DFT results

rock-salt KBr, at 1 GPa | PBE+D3 | atomic volume 35 A^3/atom [observed: KBr (Fm-3m) at ambient pressure: volume = 35.69 Å³/atom (diffraction)]
indium sodium oxide (InNaO) (P4_222) | MACE-MPA-0 (machine-learned potential) | atomic volume 22 A^3/atom
lead titanium oxide (PbTiO3) (Amm2), (001) in-plane biaxial strain of -1% | MACE-MPA-0 (machine-learned potential) | atomic volume 13 A^3/atom [observed: unstrained PbTiO3 (P4mm): volume = 12.67 Å³/atom (158 K, diffraction)]
potassium magnesium arsenide (KMgAs) (P4/nmm), (100) in-plane biaxial strain of -1.5% | PW91 | atomic volume 27 A^3/atom